{"formula": "tetragonal MnCo2", "sg": "I4/mcm, no. 140", "xc": "DFT (PBEsol)", "density [g/cm³]": 8.792, "mean nearest-neighbour distance [Å]": 2.210, "unit-cell parameter a [Å]": 5.544, "c lattice constant [Å]": 4.247, "average distance from the Mn site to its 10 nearest neighbors [Å]": 2.329}
{"formula": "cubic MgSr", "sg": "Pm-3m, no. 221", "xc": "PBE+D3(BJ)", "volume per atom [Å³ per atom]": 35}
{"formula": "zinc-blende GeC", "sg": "F-43m, no. 216", "xc": "DFT (r2SCAN)", "remark": "doubtful", "elastic constant C11 [GPa]": 337.8, "νH": 0.168, "longitudinal acoustic velocity (polycrystalline average) [km/s]": 8.239}
{"formula": "NiPSe3", "sg": "R3", "case": "-1.5% biaxial strain in the (0001) plane", "xc": "DFT-LDA", "max. atomic spin moment ms [Bohr magnetons]": 0.900}
{"formula": "tetragonal ordered Ba0.5Sr0.5TiO3", "sg": "P4mm, no. 99", "case": "+3% biaxial strain in the (001) plane", "xc": "DFT (PBEsol)", "remark": "doubtful", "out-of-plane strain ε⊥ for the (001) orientation [%]": -2.372}
{"formula": "trigonal CSi5", "sg": "P3m1, no. 156", "xc": "DFT (r2SCAN)", "density of states within about 0.2 eV of the Fermi energy [states/eV per atom]": 0.067}
{"formula": "cubic Co4CrTi", "sg": "F-43m, no. 216", "case": "-2.25% biaxial strain in the (001) plane", "xc": "DFT (PBEsol)", "net spin moment [μB/atom]": 1.0}
{"formula": "GaAs", "measured": "volume 22.59 Å³/atom (diffraction)", "xc": "DFT (PBEsol)", "volume per atom [Å³ per atom]": 23}
{"formula": "vacancy-ordered double perovskite SnCs2I6", "case": "-1% uniaxial strain along [001]", "measured": "unstrained SnCs2I6 (Fm-3m): volume 43.67 Å³/atom (293 K, diffraction)", "xc": "DFT (PBEsol)", "volume per atom [Å³ per atom]": 43}
{"formula": "tetragonal MgGeSi2As4", "sg": "I-4, no. 82", "xc": "PET-OMat-S (machine-learned potential)", "volume per atom [Å³ per atom]": 24}
{"formula": "tetragonal PbRuBa2O6", "sg": "P4/mmm, no. 123", "case": "+3.6% uniaxial strain along [100]", "xc": "DFT (PBEsol)", "max. atomic spin moment ms [Bohr magnetons]": 1.874, "strain energy Es [meV/atom]": 10.53, "applied uniaxial stress (σ > 0 for tension) [GPa]": 6.458}
{"formula": "monoclinic ordered YScAl0.5In0.5Sb3", "sg": "P2/m, no. 10", "xc": "DFT (r2SCAN)", "density of states within about 0.4 eV of the Fermi energy [states/eV per atom]": 0.360}